First-principles data

TiSnSe₃ (Pnma) was studied in HSE, where its computed minimum direct band gap equals 0.64 eV.
Within r²SCANh, BaInI2Cl (P-6m2) is found to have a computed minimum direct band gap of 3.64 eV, a crystal density of 4.36 g/cm^3 and an energy relative to competing phases of 109 meV atom⁻¹.
Lu₃SeSF₅ (P6₃mc) was studied in HSE, where its computed minimum direct band gap equals 3.57 eV.
As measured, Bi2Se3 (rhombohedral, R-3m) has a band gap of 0.3 eV (single crystal). Within r²SCAN+rVV10, Bi₂Se₃ (P6₃cm) is found to have a computed minimum direct band gap of 1.49 eV.
Ni₄Co₃MnO₈ (R3̄m) was studied in r²SCAN, where its computed minimum direct band gap equals 1.19 eV.
Cs₂FeO₃ (Cmcm) was studied in r²SCAN+U, where its computed minimum direct band gap equals 0.58 eV.
Within HSE, BAsO₄ (C222₁) is found to have a computed minimum direct band gap of 6.34 eV.
Within HSE, LuOCl (P4/nmm) is found to have a computed minimum direct band gap of 6.56 eV.
Within HSE, LiAsF₆ (R3̄) is found to have a computed minimum direct band gap of 8.37 eV, a crystal density of 3.23 g/cm^3 and an energy relative to competing phases of -120 meV atom⁻¹.
PdSe₄Cl₂ (I4mm) was studied in HSE, where its computed minimum direct band gap equals 1.04 eV.
Experiment gives Ga2Te5 (I4/m) a smallest direct gap of 1.36 eV (film, optical absorption corrected for scattering). Within HSE, Ga₂Te₅ (I4/m) is found to have a computed minimum direct band gap of 1.61 eV.
Sr₃Mn₂Sb₂Te₂ (P3̄m1) was studied in HSE, where its computed minimum direct band gap equals 1.97 eV.
As measured, MnO (Fm-3m) has a density of 5.44 g/cm³ (manganosite). rock-salt MnO was studied in PBE0, where its computed minimum direct band gap equals 4.34 eV and its crystal density equals 5.42 g/cm^3.
Within r²SCAN, trirutile Cr₂WO₆ is found to have a computed minimum direct band gap of 1.45 eV.
Within HSE, CsTlHfO₃ (C2/m) is found to have a computed minimum direct band gap of 3.80 eV.
Within HSE, V2BrCl3 (R-3m) is found to have a computed minimum direct band gap of 4.13 eV.